Simulation summary

HSE predicts that MgAg2SiS2TeSe (space group #9) has an optical absorption threshold at 10 per micron of 2.082 eV, a 589 nm reflectivity of 23.61 %, a refractive index at 589 nm of 2.795, an extinction coefficient k at 589 nm of 0.483, a refractive index at 193 nm of 2.220 and an extinction coefficient k at 193 nm of 1.412.

MACE-MPA-0 (machine-learned potential) gives Hf2MoCd (space group #123) a bulk elastic modulus of 118 GPa.

DFT-LDA gives 1T-palladium diselenide (uniaxial strain ε = +2% along [1-100]) a DOS near E_F (about ±0.2 eV) of 0.402 states/eV per atom, an average Fermi velocity of 5.801 10⁵ m/s, an energy difference ΔE with respect to the unstrained lattice of 2.194 meV/atom and a σ_uniaxial (tensile > 0) of 2.010 GPa.

MACE-MPA-0 (machine-learned potential) predicts that Mn3Fe4 (space group #139) has a formation enthalpy of 0.05 eV per atom.

HISS gives MnRu2As (space group P4/mmm) (spins 120° spiral) (remark: doubtful) a relative total energy (ferromagnetic start = 0) of -55.60 meV per Mn atom.

SevenNet-0 (machine-learned potential) predicts that Hf5C4O (space group #71) has a bulk elastic modulus of 234 GPa.

r²SCAN predicts that AgIn2Cl7 (space group #166) (remark: doubtful) has a directionally averaged hole effective mass (harmonic mean) of 2.802 mₑ.

r²SCAN predicts that Cd5HgO6 (space group C2/m) has a formation enthalpy of -1.09 eV per atom.

As measured, C14H10Br4FeS9 (P-1) at ambient pressure has a volume of 16.32 Å³/atom (296 K, diffraction). HSE06+D3(BJ) predicts that C14H10Br4FeS9 (space group #2) (under 4 GPa pressure) has an atomic volume of 13.0 Å3/atom.

GGA-PBEsol predicts that cesium hexafluoromanganate(IV) (space group #164) ((0001) plane strained biaxially by -1%) (remark: doubtful) has a directionally averaged hole effective mass (harmonic mean) of 8.728 mₑ.

GGA-PBEsol predicts that CoMn2TiO6 (space group #146) has an a-axis lattice constant of 4.894 Å, a unit-cell parameter c of 13.84 Å, a ρ_calc of 5.427 g/cc and a mean nearest-neighbour distance of 1.898 Å.

MACE-MPA-0 (machine-learned potential) predicts that FePtNi14 (space group Amm2) (remark: without LO-TO splitting) has a highest optical phonon frequency at Γ of 287 1/cm.

PET-OMat-S (machine-learned potential) predicts that PbSn4S5 (space group #12) has a bulk elastic modulus of 53 GPa.

GFN1-xTB (tight binding) predicts that NbW7 (space group #123) has an atomic volume of 16.7 Å3/atom.

r²SCAN gives HfZr5N5 (space group C2/m) an atomic volume of 13.1 Å3/atom.

r²SCAN predicts that Ba2IrO6 (space group #225) has an a-axis lattice constant of 8.171 Å, a ρ_calc of 6.853 g/cc and a mean nearest-neighbour distance of 2.094 Å.

r²SCAN predicts that ScCo2C (space group #180) (under 10 GPa pressure) has a DOS near E_F (about ±0.4 eV) of 0.778 states/eV per atom.

N12 gives V2Ti2O7 (space group #227) a total magnetic moment per atom of 0.36 Bohr magnetons per atom.

Measurements on unstrained NaLiZnS2 (alloy, P-3m1) find a band gap of 3.41 eV (UV-Vis transmission). evGW@r2SCAN gives NaLiZnS2 (space group Cm) (on the lattice of NaLiMnS2) a calculated E_g of 4.07 eV.

PBEsol+DMFT gives ordered Hf0.8Ti0.2SSe (space group #156) ((0001) plane strained biaxially by +2%) a maximum dynamically screened moment of a d shell in the paramagnetic state of 0.000 μB and a max. d-shell μ_inst of 1.421 μB.

r²SCAN predicts that HfZrGe2O8 (space group Cm) has an average Ge-site bond length (6 nearest neighbors) of 2.022 Å.

GGA-PBEsol predicts that ZrV2Te4 (space group #12) (remark: not the ground state) has an atomic volume of 24.4 Å3/atom.

EAM (force field) predicts that TaTiCo3Cu (space group R3m) (+0.8% uniaxial strain along [0001]) has an energy difference ΔE with respect to the unstrained lattice of 0.497 meV/atom and a σ_uniaxial (tensile > 0) of 1.560 GPa.

PBEsol+SOC gives NdIrSb (space group #109) a DOS near E_F (about ±0.2 eV) of 2.120 states/eV per atom, a maximum spin magnetic moment on a single atom of 2.960 μB and a maximum magnitude of the site-projected orbital moment of 1.883 μB.